With rev-vdW-DF2, we obtain for Al4Se3S [P3m1] a hole mass (harmonic mean over directions) of 0.445 m_e. In experiments on MnS (F-43m), the volume is 21.95 Å³/atom (diffraction). With PBEsol, we obtain for manganese monosulfide [P4₂/mnm] a volume of 20 Å³ per atom. With TM, we obtain for Ge₃S₅Te [P3m1] (remark: doubtful: it includes the strain energy of another functional's geometry) a formation energy of -0.3 eV per atom. Calculations on Pt₂RuNiSi₄ [Pm] with r²SCAN yield a density of states within about 0.2 eV of the Fermi level of 0.335 states/eV per atom. With rVV10, we obtain for AlGa₃Sn₄S₄ [Pm] (under 1.5 GPa pressure) a calculated band gap of 0.0 eV. With MACE-MPA-0+D3(BJ) (machine-learned potential), we obtain for CsMg₃ZnPAs₂ [Pmm2] (-0.5% equibiaxial strain in (010)) a volume of 24 Å³ per atom. Calculations on BaMnAs [P4/nmm] with LDA (remark: doubtful: it includes the strain energy of another functional's geometry) yield a formation energy of -0.5 eV per atom. Calculations on Sc₆Se₅ [C2/m] with r²SCAN yield a bulk modulus of 78 GPa. With PET-OMat-S (machine-learned potential), we obtain for Ru3Ir2NiAl2 [P4/mmm] (remark: without LO-TO splitting) a highest zone-center phonon frequency of 318 cm⁻¹. Calculations on Ti₅Mo₄Al [P4/mmm] with PBEsol yield a volume of 15 Å³ per atom. With HSE06, we obtain for LaNiBi₂ [P4/nmm] a density of states within about 0.2 eV of the Fermi level of 0.478 states/eV per atom. With r²SCAN, we obtain for Zr₃Rh₂PdAlIn₂ [Amm2] (-2% equibiaxial strain in (001)) a lattice constant a of 3.365 Å, a lattice constant b of 12.81 Å, a lattice constant c of 7.571 Å, a density of 8.572 g/cm³, a mean distance to the nearest neighbour of 2.670 Å and a shortest distance from Al to its first shell of neighbours of 2.507 Å. Calculations on Mo₂TiS₂Se₄ [P3̄m1] (using the Hf₂TiS₂Se₄ cell parameters) with r2SCAN+rVV10 yield a mean distance to the nearest neighbour of 2.562 Å and a mean distance from the Mo site to its 6 nearest neighbours of 2.600 Å. With r²SCAN, we obtain for MgCoNi3O8 [R-3m] (-3% biaxial strain in the (11-20) plane) a strain normal to the (11-20) plane of 1.546 %. Calculations on BaZrN₂ [I4̄2d] with PET-MAD-S 1.6 (machine-learned potential) yield a lowest optical phonon at the zone centre (negative if imaginary) of 102.0 cm⁻¹. With PBEsol, we obtain for HgZn₄S₃Se₂ [I4̄m2] a mean electron effective mass of 0.10 electron masses. In the lab, ZnS (10-layer polytype, P63mc) shows a volume of 19.76 Å³/atom (diffraction). Calculations on rock salt zinc(II) sulfide (initial structure: rock salt) with r²SCAN yield a volume of 16 Å³ per atom. Calculations on Mn₅Co₆Ga [Cmmm] with MACE-MPA-0 (machine-learned potential) (remark: without LO-TO splitting) yield a highest zone-center phonon frequency of 272 cm⁻¹. With BEEF-vdW, we obtain for FeCo₂Pb [Fm3̄m] a formation energy of 0.3 eV per atom. Calculations on InAl2BN4 [P2/m] with HSE06 yield a density of 5.354 g/cm³, a mean distance to the nearest neighbour of 1.894 Å, a lattice constant a of 5.327 Å, a lattice constant b of 2.753 Å, a lattice constant c of 5.531 Å and a β of the conventional cell of 115.7 °. With PET-OMat-S (machine-learned potential), we obtain for Pd₄Ni₃Sn₂ [C2/m] a bulk modulus of 156 GPa. Calculations on Hf₄AlC₂Se [P6̄m2] (+1.5% (0001) biaxial strain, out-of-plane dimension fixed) with optB86b-vdW yield a density of states within about 0.2 eV of the Fermi level of 0.197 states/eV per atom. With PBEsol, we obtain for TiVIr6 [P-6m2] (at 10 GPa) a volume of 13 Å³ per atom. In experiments on PtSe2 (1T, P-3m1), the band gap is 0.62 eV (film, bilayer, scanning tunneling spectroscopy). Calculations on platinum(IV) selenide [P6₃/mmc] with HSE06 yield a calculated band gap of 0.0 eV.